DFT results

Compound & Symmetry & Case & Method & Remark & Result & experimental value \\
\hline
Rb$_{3}$TaCO$_{8}$ & Cm, #8 & - & DFT (LDA) & - & computed VBM–CBM gap 3.4 eV & - \\
Mg$_{3}$ZnSeS$_{2}$Te & C2, #5 & - & DFT-PBEsol & - & formation enthalpy -1.1 eV per atom & - \\
Ru7Ir & P-6m2 & - & DFT-r2SCAN & - & average volume per atom 14 Å³/atom & - \\
Ca2SrAl2As4 & C2/m & - & PET-MAD-S 1.6 (machine-learned potential) & - & average volume per atom 25 Å³/atom & - \\
AlB$_{3}$N$_{3}$As & P$\bar{6}$m2, #187 & - & r2SCAN+rVV10 & - & formation enthalpy 1.8 eV per atom & - \\
CuNiO$_{2}$ (copper nickel oxide) & C2/m, #12 & parallel spin alignment & DFT-PBEsol & - & D(E) averaged from about 0.4 eV below to about 0.4 eV above E$_{F}$ 0.397 states/eV per atom; DOS spin polarization near E$_{F}$ 50.64 %; maximum site-projected spin moment 1.078 μ_B & - \\
SrCaF$_{4}$ (strontium calcium fluoride) & P4/mmm, #123 & -3% equibiaxial strain in (001), other strain components zero & DFT-HSE06 & - & computed VBM–CBM gap 9.3 eV & - \\
Mo$_{3}$Pd$_{2}$ intermetallic & I4/mmm, #139 & - & DFT-r2SCAN & - & average volume per atom 15 Å³/atom & - \\
Cu$_{2}$HgZrS$_{2}$Te$_{2}$ & C2, #5 & uniaxial strain ε = -2.25% along [001] & DFT (LDA) & - & computed direct band gap 0.325 eV & - \\
Cs$_{3}$VTe$_{4}$ (cesium vanadium telluride) & I$\bar{4}$3m, #217 & - & DFT (LDA) & without LO-TO splitting & maximum zone-center phonon frequency (no LO-TO splitting) 313 cm⁻¹ & - \\
HfSn$_{4}$Se$_{10}$ (hafnium tin selenide) & P$\bar{3}$m1, #164 & uniaxial strain ε = -4.5% along [1$\bar{1}$00] & sX-LDA & - & computed VBM–CBM gap 0.3 eV & - \\
hexagonal Laves phase Mn$_{2}$Co$_{3}$Ge & P6$_{3}$/mmc, #194 & - & HSE12s & - & total magnetic moment per atom 2.5 μB per atom & - \\
Cu$_{2}$Au$_{3}$Sn intermetallic & Cmmm, #65 & - & DFT-HSE06 & - & Debye temperature from elastic wave velocities 151.1 K & - \\
Pb$_{6}$MoW$_{3}$O$_{18}$ (lead molybdenum tungsten oxide) & R3, #146 & with the lattice vectors of Ba$_{6}$MoW$_{3}$O$_{18}$ & DFT-PBEsol & - & directional harmonic mean hole mass ⟨1/m$_{h}$*⟩⁻¹ 0.998 m₀ & - \\
tritin tetroxide & P2$_{1}$/c, #14 & uniaxial strain ε = +1.5% along [001] & DFT-HSE06 & - & computed VBM–CBM gap 2.4 eV & Sn3O4 (P21/c): band gap 2.61 eV (nanostructure, diffuse reflectance) \\
TaAsP & P2/c, #13 & uniaxial strain ε = -1.6% along [010] & r2SCAN-L & - & computed VBM–CBM gap 0.0 eV & - \\
Ag$_{2}$MnF$_{6}$ (silver manganese fluoride) & C2/m, #12 & - & MGGAC & doubtful & electron effective mass 1.72 m₀ & - \\
Mn4GaAl3 & Pmmm & no spin & DFT (LDA) & - & D(E) averaged from about 0.4 eV below to about 0.4 eV above E$_{F}$ 1.796 states/eV per atom & - \\
aluminum antimonide & Cmcm, #63 & - & DFT-PBEsol & - & D(E) averaged from about 0.2 eV below to about 0.2 eV above E$_{F}$ 0.333 states/eV per atom; avg. Fermi velocity v$_{F}$ 8.467 10⁵ m/s; energy difference ΔE with respect to the Cm phase -131.5 meV/atom & - \\
Ni$_{2}$Pd$_{2}$Au$_{3}$In$_{2}$ intermetallic & P1, #1 & P1 atomic arrangement & DFT-HSE06 & doubtful: it includes the strain energy of another functional's geometry & formation enthalpy -0.3 eV per atom & - \\
Zr$_{2}$Hf$_{2}$Ge$_{3}$ (zirconium hafnium germanide) & C2/m, #12 & - & PET-OMAD-S (machine-learned potential) & - & lowest zone-centre optic mode frequency (negative when imaginary) 81.36 cm⁻¹ & - \\
MnFe4Pt3Co4 & Pmmm & - & DFT-r2SCAN & - & theoretical density 11.82 g cm⁻³; mean nearest-neighbour (NN) spacing 2.550 Å; a-axis lattice constant 3.543 Å; unit-cell parameter b 3.864 Å; lattice parameter c 11.28 Å; mean bond length between the Co site and its 12 nearest neighbours 2.625 Å & - \\
MgBeHg$_{4}$S$_{6}$ (magnesium beryllium mercury sulfide) & Cm, #8 & - & DFT-r2SCAN & - & computed direct band gap 1.075 eV & - \\
ZrPdAuIn & F-43m & - & DFT-r2SCAN & - & D(E) averaged from about 0.2 eV below to about 0.2 eV above E$_{F}$ 0.418 states/eV per atom; avg. Fermi velocity v$_{F}$ 6.165 10⁵ m/s & - \\